Simulation summary

| Formula | Method | Length of lattice vector a [Å] | Mass density [g/cc] | Average nearest-neighbor distance [Å] | Mean bond length at the Pb site for 12-fold coordination [Å] | experimental value |
|---|---|---|---|---|---|---|
| L12 LaPb₃ | PBE | 4.976 | 10.25 | 3.519 | 3.519 | a = 4.903 Å |